Calculated properties

| compound | space group | case | experimental value | theory | remark | result |
|---|---|---|---|---|---|---|
| Li7TaO6 | R3 | Zn substituting for Li (site 2 of 3), 1 in 14 | - | DFT (LDA) | - | calculated largest energy gap near the Fermi level 2.980 eV; calculated electronic gap between occupied and empty levels 0.113 eV |
| B4 Mo1 Nb1 Ta2 | Amm2, No. 38 | neutral hydrogen interstitial defect (Hᵢ), 24-atom simulation cell | - | BEEF-vdW | - | R(589 nm) 52.44 %; 589 nm refractive index 3.092; imaginary refractive index (589 nm) 3.043; 193 nm refractive index 1.993; imaginary refractive index (193 nm) 2.439 |
| Ca2 Cu3 Ga1 | P6₃/mmc, No. 194 | neutral calcium-on-gallium antisite defect (CaGa), supercell size: 36 atoms, reference: pure elements | - | DFT-PBEsol | - | defect formation enthalpy ΔHf 2.64 eV |
| Ca1 O6 Sr5 | C2/m, No. 12 | phosphorus substitutional on oxygen (PO) (site 2 of 2), 1 out of 24 | - | DFT-PBEsol | - | total spin magnetic moment of the cell 1 μ_B |
| NaReF6 | Fm-3m | Mo substituting for Re, 1 in 4 | - | DFT-r2SCAN | doubtful: the run may have ended in a false, metastable or unconverged electronic or spin state | mean dopant–neighbour distance over the 6 closest atoms 1.871 angstrom |
| NaCrF6 | Fm-3m | - | - | DFT-r2SCAN | - | lattice parameter along the a axis 8.063 angstrom |
| In1 P1 | P4₂/mnm, No. 136 | - | In1 P1 (F-43m): volume 25.03 Å³/atom (diffraction) | DFT-HSE06 | - | atomic volume 27.1 Å³ per atom |
| N4 Nb1 Ti1 W2 | Amm2, No. 38 | neutral tungsten vacancy (VW) (site 2 of 2), supercell size: 24 atoms, reference: pure elements | - | r²SCAN+SOC | doubtful: it includes the strain energy of another functional's geometry | defect formation enthalpy ΔHf 0.30 eV |
| alpha-PbO2-type TiO₂ | - | - | TiO2 (P42/mnm): volume 10.41 Å³/atom (diffraction) | DFT-r2SCAN | - | atomic volume 10.2 Å³ per atom |
| Cu2 O3 Sr1 | Cmmm, No. 65 | hydrogen substitutional on oxygen (HO) (6-fold site), 1 out of 18 | - | DFT-HSE06 | doubtful: the cell isn't fully relaxed | energy of substitution 2.30 eV |
| MgZr6Bi2 | P31m | - | - | DFT-r2SCAN | - | DOS within ~0.4 eV of EF 0.728 states/eV per atom |
| BaRh3Ge2 | P6/mmm | - | - | DFT-HSE06 | - | bulk modulus B0 139 GPa |
| Pb3 S4 Sn1 | Amm2, No. 38 | neutral tin-on-sulfur antisite defect (SnS) (next to 5 Pb), 24-atom simulation cell | - | r²SCAN+rVV10 | - | mean radial displacement of the defect's first coordination shell (positive outward) 0.085 angstrom; maximum atomic displacement in the host lattice 0.166 angstrom |
| PtNi3 | R-3m | (10-10) surface, 6.0 Å film | - | DFT-HSE06 | - | calculated bandgap 0.00 eV |
| Sc5PtAu4 | P4/mmm | (110) surface, 9.4 Å film | - | vdW-DF-cx | doubtful | DOS within ~0.2 eV of EF 0.836 states/eV per atom |
| Mn2IrN | P-6m2 | - | - | DFT-r2SCAN | doubtful: a missing or small moment may come from starting with too little spin, or none | heat of formation -0.10 eV atom⁻¹ |
| (11-20) Ba2 Cu1 Pt1 surface | R3m, No. 160 | 6.7 Å thick film | - | DFT-PBEsol | - | electron work function 2.60 eV |
| MoSi2C3 | P63mc | neutral C vacancy (next to 3 Mo and 1 Si), 48-atom cell, from the pure elements | - | LAK | doubtful: it includes the strain energy of another functional's geometry | defect formation enthalpy ΔHf 0.77 eV |
| SnGeSb4Te8 | C2/m | sheet, 2 layers | - | r²SCAN+rVV10 | - | CBM depth below vacuum 4.25 eV |
| Mn8Co4SiGe3 | P-43m | - | - | DFT-PBEsol | - | heat of formation -0.25 eV atom⁻¹ |
| (100) ordered Hg₀.₂Zn₀.₈S₀.₂Te₀.₈ surface | Imm2, No. 44 | 6.4 Å thick film | - | DFT-HSE06 | - | calculated direct band gap 2.402 eV |
| Ga4 Pt13 Y6 | Im-3m, No. 229 | silver substitutional on platinum (AgPt) (6-fold site), 1 out of 26 | - | DFT-HSE06 | - | DOS within ~0.4 eV of EF 0.320 states/eV per atom |
| Cu1 Mg2 O6 Te1 | P1, No. 1 | neutral oxygen vacancy (VO) (site 5 of 6), 30-atom simulation cell | - | DFT-r2SCAN | - | mean radial displacement of the defect's first coordination shell (positive outward) 0.078 angstrom; maximum atomic displacement in the host lattice 0.183 angstrom |
| Pt1 S1 Se1 | - | two-dimensional structure | - | DFT-HSE06 | - | calculated largest energy gap near the Fermi level 2.135 eV; calculated electronic gap between occupied and empty levels 2.135 eV |
| YCuSb2 | P4/nmm | (100) surface, 10.6 Å film | - | r²SCAN+rVV10 | doubtful: it includes the strain energy of another functional's geometry | surface energy 0.99 J m-2 |
| YFe2BSi | I4mm | neutral Si-on-B antisite, 25-atom cell | - | PBEsol+DMFT | - | highest long-lived on-site d-electron moment in the paramagnetic (PM) phase 1.293 μ_B; max. instantaneous d moment 2.091 μ_B |
| (10-10) Cl6 Pu1 Rb2 surface | P-3m1, No. 164 | 12.5 Å thick film | - | DFT-HSE06 | - | CBM depth below vacuum 4.33 eV |
| Be1 O1 | P6₃/m, No. 176 | - | Be1 O1 (P63mc): volume 6.90 Å³/atom (diffraction) | DFT-HSE06 | - | atomic volume 8.1 Å³ per atom |
| Cl6 K2 Sb1 Tl1 | R3, No. 146 | neutral potassium vacancy (VK) (site 1 of 2), 30-atom simulation cell | - | HSE12s | doubtful | total spin magnetic moment of the cell 0.500 μ_B; maximum local spin moment 0.105 μ_B |
| ordered Hf₀.₇₅Ti₀.₂₅Br₂.₅I₀.₅ | Cm, No. 8 | - | - | SevenNet-0 (machine-learned potential) | doubtful: it includes the strain energy of another functional's geometry | heat of formation -1.38 eV atom⁻¹ |
| As5 Ga2 In4 Sb1 | P1, No. 1 | neutral gallium vacancy (VGa) (site 2 of 2), supercell size: 24 atoms, reference: pure elements | - | vdW-DF3-opt1 | doubtful: it includes the strain energy of another functional's geometry | defect formation enthalpy ΔHf 1.95 eV |
| Al1 Ga2 Hf2 | P4/mbm, No. 127 | neutral aluminum vacancy (VAl), 40-atom simulation cell | - | DFT-PBEsol | - | DOS within ~0.4 eV of EF 0.435 states/eV per atom |